First-principles data

HfSiO4 (space group Cmc21) was studied in r²SCAN0, where its computed bandgap equals 7.40 eV. As measured, HfSiO4 (amorphous) has a band gap of 6.0 eV.

O6 Pb1 Sn2 Zr1 (space group Fm-3m) was studied in HSE06@PBE, where its computed bandgap equals 2.86 eV.

layered alpha-LiAlO$_{2}$ (biaxial ε$_{∥}$ = -2.4%, (0001) plane) was studied in HSE06@PBE, where its computed bandgap equals 8.90 eV.

O2 Si1 (space group C222$_{1}$) (+1% strain applied along the [001] axis) was studied in LDA, where its computed bandgap equals 6.30 eV. Experiment gives unstrained O2 Si1 (amorphous, fused silica) a band gap of 9.0 eV (298 K).

Within PBEsol, Br1 Cu1 I1 K1 (space group R3m) (1.5 GPa) is found to have a computed bandgap of 1.72 eV.

B4 C4 Cu1 Li3 (space group P2/m) was studied in PBE, where its computed bandgap equals 0.25 eV.

Within r2SCAN, Ge11 Sn5 (space group Pm) (biaxial ε$_{∥}$ = +1.6%, (001) plane) is found to have a computed bandgap of 0.00 eV.

Within GW (G₀W₀@PBE), LiCuBr2 (space group P-4m2) (+1.5% biaxial strain in the (001) plane, other dimensions held) is found to have a computed bandgap of 3.09 eV.

Within r2SCAN, WVS2Te2 (space group P-6m2) (on the lattice of WMoS2Te2) is found to have a computed bandgap of 0.00 eV.

As2 Cl2 Sn1 V1 (space group P2/m) was studied in HSEsol, where its computed bandgap equals 0.00 eV.

Within PW91, Sc5In2N7 (space group C2/m) is found to have a computed bandgap of 0.92 eV.

Within PBE0, SiGe (space group Pnma) is found to have a computed bandgap of 1.54 eV. In experiments on Si0.5Ge0.5 (alloy, amorphous), the optical gap is 1.45 eV (film, hydrogenated a-Si,Ge:H, about 50 at.% Ge, glow discharge, Tauc plot).

Within HSE06+D3(BJ)-ATM, Al2 Cu1 O4 Tl1 (space group P-6m2) is found to have a computed bandgap of 0.00 eV.

As2 S3 (space group C2/m) (lattice parameters set to As$_{2}$Se$_{3}$ values) was studied in HSE06@PBE, where its computed bandgap equals 1.20 eV. Experiment gives unstrained As2 S3 (amorphous, glass) a band gap of 2.5 eV.

Within GW (G₀W₀@PBE), hexagonal HgO (biaxial ε$_{∥}$ = +0.75%, (0001) plane) is found to have a computed bandgap of 2.19 eV. When unstrained HgO (montroydite, Pnma) is measured, the band gap is 1.9 eV.

Within HSE03, Bi2 Ca1 Mg2 (space group P-3m1) is found to have a computed bandgap of 0.99 eV.

Hf1 O8 Ti2 Zr1 (space group I-4m2) was studied in PBE, where its computed bandgap equals 3.39 eV.

Within PBEsol, Ge3 Pb2 Si1 (space group Cm) (+3.6% strain applied along the [001] axis) is found to have a computed bandgap of 0.00 eV.

O4 Te3 (space group Pmmm) (2 GPa) was studied in HSE03, where its computed bandgap equals 0.31 eV.

Within PW91, a nanosheet of Hf1 Se4 V1 (lattice parameters set to HfVS$_{4}$ values) is found to have a computed bandgap of 0.00 eV.

Hf1 O9 Sn2 Sr3 (space group P4/mmm) was studied in PBE, where its computed bandgap equals 1.65 eV.

C1 O8 Sn3 (space group R3m) (lattice parameters set to CTi$_{3}$O$_{8}$ values) was studied in r²SCAN+D3(BJ)-ATM, where its computed bandgap equals 1.20 eV.

Ba1 Ga6 Zr1 (space group P4/mmm) was studied in PBEsol, where its computed bandgap equals 0.00 eV.

Within r2SCAN, Ag2 In1 Ni1 (space group P3m1) is found to have a computed bandgap of 0.00 eV.

Within HSE06@PBE, Al3 As7 Ga4 (space group Cm) (Cm site ordering, fraction of unlike pairs = 52%) is found to have a computed bandgap of 1.81 eV.

Ag2 K2 Se1 Te1 (space group P4mm) was studied in mBJ, where its computed bandgap equals 1.96 eV.

Bi1 Na1 O2 (space group P4mm) was studied in GW (G₀W₀@PBE), where its computed bandgap equals 1.96 eV.

Within LDA, InAl3O6 (space group R3) is found to have a computed bandgap of 3.61 eV.

Within PBE, In1 Sb1 Se1 Te2 (space group R3m) is found to have a computed bandgap of 0.00 eV.

Within PBEsol, Bi-IV (space group Cmce) (+0.75% biaxial strain in the (100) plane) is found to have a computed bandgap of 0.00 eV. In the lab, Bi (phase not stated) shows a band gap of 0.8 eV (monolayer, planar honeycomb bonded to SiC(0001), topologically nontrivial gap).

alpha-NaVO$_{3}$ (space group C2/c) (biaxial ε$_{∥}$ = +0.5%, (100) plane) was studied in HSE06, where its computed bandgap equals 4.81 eV. When unstrained NaVO3 (C2/c) is measured, the band gap is 3.1 eV (powder, 295 K, diffuse reflectance).

Within PBE, Nb2 O5 (space group Pmmn) (biaxial ε$_{∥}$ = +1.2%, (001) plane) is found to have a computed bandgap of 2.18 eV. In the lab, unstrained Nb2 O5 (phase not stated) shows a band gap of 3.4 eV (approximate).